## diamond-cubic Ge (Fd-3m)
PBE results
mean atomic volume: 23.9 Å³/atom
experiment: volume 22.63 Å³/atom (298 K, diffraction)

## AgTlGe2O6 (R-3)
SevenNet-0 (machine-learned potential) results
mean atomic volume: 14.8 Å³/atom

## rock-salt tin arsenide
PBE results
mean atomic volume: 24.8 Å³/atom

## SnPtS2Se2 (Pm, no. 6), at 8 GPa
PBE+D3(BJ) results
mean atomic volume: 18.7 Å³/atom

## BiCuSeO (P4/nmm, no. 129)
vdW-DF results
mean atomic volume: 19.0 Å³/atom

## K3Li3PAs (R3m)
PBEsol results
mean atomic volume: 26.8 Å³/atom

## cubic perovskite CaNbO3 (Pm-3m)
PBE results
mean atomic volume: 13.0 Å³/atom

## MgAgAs-type ScAuSn
PBE results
mean atomic volume: 23.0 Å³/atom
experiment: volume 22.04 Å³/atom (diffraction)